Simulation summary

Compound; Symmetry; System; Theory; Maximum local spin moment [μB]; experimental value
NiPS3; C2/m; +1.5% biaxial strain in the (001) plane; LDA+U; 1.513; unstrained NiPS3 (monoclinic layered honeycomb, C2/m): ordered moment = 1.05 μB (for Ni, quoted from earlier experiment)
La2MnSnO6; Fm-3m; at 10 GPa; HSE06 hybrid DFT; 3.949; -
LiBiVO4; Imma; -; r2SCAN meta-GGA; 1.070; -
Na3Ni2F7; I4/mmm; -; PBE+U; 1.820; -